formula  symmetry  system  theory  atomic volume [Å³/atom]  measured
Mn2Ru7  P-3m1  -  r2SCAN  14  -
NiIn7Si4F24  P-42m  -  PBE0  19  -
spinel LiAl<sub>5</sub>O<sub>8</sub>  -  -  HSE06  9  -
Mg<sub>2</sub>WPt<sub>9</sub>  P4/mmm  -  r2SCAN  15  -
Rh2CdSi  P4/mmm  -  r2SCAN  14  -
ZrO2  P42/nmc  -  r2SCAN+rVV10  11  volume = 11.16 Å³/atom (diffraction)
NaBe<sub>7</sub>Sn<sub>8</sub>As<sub>16</sub>  I-4  -  r2SCAN  23  -
AgAuTeS<sub>3</sub>  P2<sub>1</sub>/m  -  r2SCAN  23  -
Fe<sub>2</sub>Ga<sub>2</sub>Se<sub>5</sub>  P-3m1  -  r2SCAN+rVV10  22  -
Ba8AuTa7O16N8  P4mm  -  r2SCAN  14  -
La<sub>2</sub>ZnO<sub>4</sub>  Pnma  -  r2SCAN+rVV10  17  -
Ti<sub>6</sub>Sn<sub>2</sub>P  P-62m  -  r2SCAN  17  -
CuHg<sub>2</sub>GaSe<sub>4</sub>  I-4  no spin  r2SCAN  25  -
CoSn3  Cmce  -  LDA  20  -
LuZnGaO<sub>4</sub>  C2/m  -  r2SCAN  12  -
AuZnAl  F-43m  -  r2SCAN  18  -
V<sub>4</sub>Ni<sub>2</sub>N  Fd-3m  -  r2SCAN  11  -
Ti<sub>3</sub>GaN  Pm-3m  -  r2SCAN  14  -
ZrIn  P4/mmm  -  r2SCAN+rVV10  22  -
CdRe<sub>2</sub>O<sub>8</sub>  P-3m1  -  rev-vdW-DF2  18  -
Hg<sub>7</sub>In<sub>32</sub>MoSe<sub>24</sub>  P1  -  r2SCAN+rVV10  28  -
In<sub>3</sub>Al<sub>8</sub>SbP<sub>12</sub>  P1  -  r2SCAN  22  -
Ca<sub>3</sub>Bi<sub>2</sub>Ge<sub>3</sub>O<sub>12</sub>  Ia-3d  -  HSE06  14  -
Mn<sub>16</sub>Si<sub>15</sub>O<sub>44</sub>(PO<sub>4</sub>)  P1  -  r2SCAN+U  12  -